Computed values

When hexagonal SnNiSc (P6<sub>3</sub>mc) is calculated with LDA (remark: doubtful: it includes the strain energy of another functional's geometry), the formation energy is -0.60 eV/atom. We ran PBEsol on rhombohedral Ga<sub>5</sub>InSb<sub>6</sub> (R3) (-2% biaxial strain in the (0001) plane) and found that its lowest optical phonon at the zone centre (negative if imaginary) is 33.87 cm⁻¹. Measurements on Fe2B (tetragonal CuAl2-type, I4/mcm) find an ordered moment of 1.9 μB (for Fe). When Fe2B (C2/m) is calculated with optB86b-vdW+SOC, the density of states within about 0.2 eV of the Fermi level is 0.739 states/eV per atom, the largest spin moment on one atom is 1.969 μB and the largest orbital moment on one atom, in size is 0.050 μB. We ran BEEF-vdW on cubic PtRuHfMg (F-43m) and found that its volume is 16.6 Å³/atom.